Computed values

We ran HSE06+D3(BJ) on C3H12InN [R3m] and found that its volume is 10.5 Å³ per atom.

We ran HSE06 on tetragonal CaSnTe2 [P4/mmm] and found that its volume is 32.4 Å³ per atom.

When tetragonal Lu2NBi [P4/nmm] (at 8 GPa) is calculated with r2SCAN, the volume is 20.1 Å³ per atom.

We ran r2SCAN on Mg2CdZn2Se5 [I-4m2] and found that its volume is 25.3 Å³ per atom.

We ran LDA on tetragonal MnPtNi2N [P4/mmm] (spins parallel) and found that its volume is 10.5 Å³ per atom.

When orthorhombic Tl2Al3P3S3 [Pmm2] is calculated with PBEsol, the volume is 23.5 Å³ per atom.

When monoclinic H8Ni3P2O12 [P2_1/c] is calculated with CHGNet 0.3.0 (machine-learned potential), the volume is 8.6 Å³ per atom.

When tetragonal Zr2AgNi3In2 [P-4m2] is calculated with SevenNet-0 (machine-learned potential) (remark: doubtful: it relaxed to a cell whose proportions differ from the given one's by over 8%), the volume is 16.8 Å³ per atom.

We ran r2SCAN on cubic CaPd5 [F-43m] and found that its volume is 17.2 Å³ per atom. As measured, CaPd5 (P6/mmm) has a volume of 16.15 Å³/atom (diffraction).

We ran SevenNet-l3i5 (machine-learned potential) on monoclinic Ti3VB4 [Cm] and found that its volume is 10.1 Å³ per atom.

We ran r2SCAN on rhombohedral Li2AgAsI6 [R-3] and found that its volume is 32.0 Å³ per atom.

We ran PET-OMAD-S+D3(BJ) (machine-learned potential) on tetragonal Na2SiMoN4 [I-4] and found that its volume is 13.1 Å³ per atom.